Simulation summary

Ba2FeTaO6 [Fm-3m]; r²SCAN+rVV10; largest spin moment on one atom: 4.132 μB
CaEuAl8 [No. 65]; DFT-r2SCAN; net moment: 0.69 μB/atom
WMoIrPt [No. 25], +2% uniaxial strain along [001]; DFT-r2SCAN; volume: 15.2 Å³/atom
Bi-V; PET-MAD-S 1.6 (machine-learned potential); volume: 31.0 Å³/atom; vs expt.: Bi (R-3m): volume 35.39 Å³/atom (diffraction)